Q: What does PBEsol give for rock-salt chromium nitride (space group Fm3̄m, No. 225) (remark: not the ground state)?
A: The volume is 8.3 Å³ per atom.
When CrN (Fm-3m) is measured, the volume is 8.92 Å³/atom (diffraction).

Q: What does PBEsol give for GaAlSe3 (space group C2/m)?
A: The volume is 22.1 Å³ per atom.

Task: estimate the rVV10 result for monoclinic TiGeSe₄ (space group P2/m, No. 10).
Answer: volume 23.5 Å³ per atom

Task: estimate the PBE result for rhombohedral ordered Ga₀.₂₅Al₀.₇₅Sb (space group R3m, No. 160) ((0001) biaxial strain, ε = +0.75%).
Answer: volume 30.5 Å³ per atom